DFT results

r2SCAN+rVV10 run on orthorhombic SnGeSe2 [Pmn2_1, orthorhombic] finished: atomic volume = 25 Å³ per atom
PET-OMat-S (machine-learned potential) run on trigonal Ga4N2PAs [P3m1, trigonal], P3m1-type order, 30% pairs of dissimilar atoms finished: atomic volume = 17 Å³ per atom
SOGGA11 run on tetragonal Ag7Ni2 [I4/mmm, tetragonal], initially I4/mmm finished: atomic volume = 17 Å³ per atom
MS-PBEl run on tetragonal BaFe2SnO6 [P4/mmm, tetragonal] finished: atomic volume = 12 Å³ per atom
SevenNet-l3i5 (machine-learned potential) run on monoclinic AlIn2GaP3Sb [Pm, monoclinic] finished: atomic volume = 26 Å³ per atom
PET-OMAD-S (machine-learned potential) run on tetragonal Sn2Ge2SeTe3 [I4/mmm, tetragonal] finished: atomic volume = 27 Å³ per atom
vdW-DF-cx run on rhombohedral graphite (C), under 4 GPa pressure finished: atomic volume = 8 Å³ per atom; vs observed: C (R-3m) at ambient pressure: volume = 8.74 Å³/atom (diffraction)
BEEF-vdW run on BaAl2SnO6 [P4/mmm] finished: atomic volume = 11 Å³ per atom
HSE12s run on tetragonal TaNbSn4 [I422, tetragonal], biaxially strained by +3% in the (110) plane finished: atomic volume = 23 Å³ per atom
PBEsol run on cubic FeZrF6 finished: atomic volume = 17 Å³ per atom
r2SCAN+D3(BJ) run on triclinic C4H6Cl10Ge4 [P-1, triclinic] finished: atomic volume = 19 Å³ per atom
PBEsol run on tetragonal PtAu8 [I4/mmm, tetragonal] finished: atomic volume = 17 Å³ per atom